Calculated properties

| crystal | symmetry | case | method | remark | result | lab value |
|---|---|---|---|---|---|---|
| Mg5ScAl7Si5N18 | P1 | - | r²SCAN, of the electrons alone, at long wavelengths | - | refr. index 2.073 | - |
| Cs2SeI4 | I4/mmm | wavelength: 633, thickness: 10 | r²SCAN | - | minimum plasma energy over polarizations 0.02 eV; E<sub>p</sub>,mid/E<sub>p</sub>,max of the three principal plasma energies 1; width of the transparency window above the lowest plasmon 3.52 eV; power reflection coefficient at 633 nm 43 %; localized surface plasmon resonance quality factor −ε<sub>1</sub>/ε<sub>2</sub> at 633 nm 0.00; CIE L* 43 | - |
| PbZn(BO3)I | P3 | - | HSE | - | calculated band gap E<sub>g</sub> 4.52 eV | - |
| CaAlGe | P-6m2 | - | r²SCAN | - | crystallographic density D<sub>x</sub> 3.38 g/cm^3; signed distance to the hull of all other phases (positive above) 39 meV/atom; cohesive energy (E<sub>coh</sub>) 3.71 eV/atom; electronic DOS g(E<sub>F</sub>) 0.33 per eV per atom | - |
| LiPtH | P4/mmm | - | r²SCAN | - | crystallographic density D<sub>x</sub> 11.61 g/cm^3; signed distance to the hull of all other phases (positive above) 34 meV/atom; cohesive energy (E<sub>coh</sub>) 3.68 eV/atom; electronic DOS g(E<sub>F</sub>) 0.20 per eV per atom | - |
| Mg<sub>2</sub>AgIn | Fm-3m | - | r²SCAN, for the best-conducting or the mean polarisation | - | lowest plasmon energy for the electric field along the most conductive direction or averaged over directions 11.15 eV | - |
| YFeSi<sub>2</sub> | Cmcm | - | r²SCAN | - | formation energy -0.60 eV/atom | - |
| Na2O2 | Immm | - | r²SCAN+rVV10 | without LO-TO splitting | highest Γ-point phonon frequency 858 cm^-1 | Na2O2 (P-62m): highest zone-centre phonon 794 cm⁻¹ (powder, Raman) |
| Hf<sub>3</sub>Zr<sub>3</sub>NiTe<sub>2</sub> | I4mm | - | r²SCAN | - | crystallographic density D<sub>x</sub> 9.01 g/cm^3; signed distance to the hull of all other phases (positive above) 269 meV/atom; cohesive energy (E<sub>coh</sub>) 5.41 eV/atom; electronic DOS g(E<sub>F</sub>) 1.03 per eV per atom | - |
| HfO | P-62m | - | r²SCAN | - | net magnetic moment μ 0.00 μ_B/atom | - |
| Bi2WO6 | Pca21 | - | HSE | - | calculated smallest direct band-gap energy E<sub>g</sub>,dir 3.36 eV; calculated SOC-corrected band gap 3.34 eV | - |
| HgPtS<sub>2</sub> | P2<sub>1</sub>/c | - | r²SCAN | - | electron band mass 0.51 m_0 | - |
| tungsten dioxydiiodide | Imm2 | - | r²SCAN+D4 | - | net magnetic moment μ 0.00 μ_B/atom | - |
| PbMgF4 | Cmc21 | - | HSE | - | calculated band gap E<sub>g</sub> 6.38 eV | - |
| cesium magnesium bromide | P6<sub>3</sub>/mmc | - | DFT-LDA | - | position of the strongest Raman peak above 50 cm⁻¹ 160 cm^-1; dS/dΩ of the strongest Raman line with ω > 50 cm⁻¹ 183.6 10⁻⁹ per cm and steradian; total Raman scattering efficiency above 50 cm⁻¹ (excluding LO modes) 270.4 10⁻⁹ per cm and steradian; strongest-peak-to-total Raman area ratio A<sub>peak</sub>/A<sub>total</sub> 68 %; highest zone-centre vibrational wavenumber excluding the longitudinal-optical (LO) shift 343 cm^-1 | - |
| barium tantalum oxynitride | Ima2 | - | r²SCAN | - | formation energy -2.65 eV/atom | - |